Computed values

We ran LAK on FeTi2Te3Se in Cm and found that its near-Fermi-level density of states (DOS, window half-width ≈ 0.2 eV) is 0.574 states/eV per atom, its spin polarisation in the vicinity of the Fermi level is 25.88 % and its largest single-site spin moment (m$_{max}$) is 2.739 Bohr magnetons.

Measurements on unstrained BaSe (Fm-3m) find a band gap of 3.58 eV. When BaSe in Fm-3m (on the lattice of BaS) is calculated with TASK, the calculated E$_{gap}$ is 3.22 eV.